First-principles data

Within PET-OMat-S (machine-learned potential), Fe7Ni (P-6m2) (uniaxial strain ∥ [0001]: -2%) is found to have a cell volume per atom of 10.2 Å3/atom. PbHg6S7 (R3m) was studied in r2SCAN+D3(BJ), where its cell volume per atom equals 26.9 Å3/atom. InVC2 (P3m1) (P3m1-ordered, unlike-pair fraction 40%) was studied in SevenNet-l3i5 (machine-learned potential), where its cell volume per atom equals 13.9 Å3/atom. PbCdS2 (P4/mmm) (6 GPa) was studied in DFT (PBE), where its cell volume per atom equals 22.0 Å3/atom. Ti2NbRu4Al (R-3m) was studied in PET-OMat-S (machine-learned potential), where its cell volume per atom equals 14.8 Å3/atom. Within Tersoff (force field), hexagonal-diamond Ge (P63/mmc) is found to have a cell volume per atom of 22.6 Å3/atom. In experiments on Ge (Fd-3m), the volume is 22.64 Å³/atom (298 K, diffraction). tin tetrafluoride (SnF4) (I4/mmm) (-0.8% isotropic strain within the (001) plane) was studied in DFT-LDA, where its cell volume per atom equals 12.0 Å3/atom. Measurements on unstrained SnF4 (I4/mmm) find a volume of 13.01 Å³/atom (diffraction). Within PW91, Be4PdZn (F-43m) is found to have a cell volume per atom of 9.9 Å3/atom. Cd4SSeTe2 (Pm) was studied in DFT (PBE), where its cell volume per atom equals 31.7 Å3/atom. AgCd2GaS4 (Pmn2_1) was studied in DFT (PBEsol), where its cell volume per atom equals 22.8 Å3/atom. In experiments on it, the volume is 23.30 Å³/atom (293 K, diffraction). Within rigid-ion Morse (force field), Ti2SnO6 (C2) (+2% isotropic strain within the (001) plane) (remark: doubtful) is found to have a cell volume per atom of 20.9 Å3/atom. B1 barium monoxide was studied in r2SCAN meta-GGA, where its cell volume per atom equals 21.8 Å3/atom.